When Ge4SiC (P3m1, #156) (biaxially strained by -2% in the (0001) plane) is calculated with DFT-PBEsol, the cell volume per atom is 17.9 Å3/atom. We ran CHGNet 0.3.0+D3(BJ) (machine-learned potential) on aluminum telluride (I41md, #109) and found that its cell volume per atom is 31.9 Å3/atom. We ran HSE12s on CoAgPtNiAl4 (Pmmm) (remark: doubtful: it relaxed to a cell whose proportions differ from the given one's by over 8%) and found that its cell volume per atom is 13.6 Å3/atom. When Ga2In2N3As (P3m1, #156) (-0.8% [0001] uniaxial strain) is calculated with PET-OMAD-S (machine-learned potential), the cell volume per atom is 16.0 Å3/atom. When IrMnHfGe (F-43m, #216) is calculated with HISS, the cell volume per atom is 14.5 Å3/atom. We ran DFT-HSE06 on W2Zr2N3 (C2/m, #12) (+0.8% [100] uniaxial strain) and found that its cell volume per atom is 12.2 Å3/atom. We ran DFT-PBEsol on Bi2Ge3O9 (P63/m, #176) and found that its cell volume per atom is 14.9 Å3/atom. As measured, it has a volume of 14.86 Å³/atom (diffraction). We ran DFT-r2SCAN on Co2Nb2GeSi (Pmc21, #26) and found that its cell volume per atom is 13.5 Å3/atom.